Gd5Pd2Bi in I4/mcm by the Hubbard-I limit (on PBEsol, with multiplets scaled to measurement) -> f-ion valence in the Hubbard-I approximation 3, VB → f electron transfer energy in the Hubbard-I limit 4.1 eV
tetragonal YbCs2I2Br2 in I4/mmm by the Hubbard-I limit (on PBEsol, with multiplets scaled to measurement) -> f-ion valence in the Hubbard-I approximation 2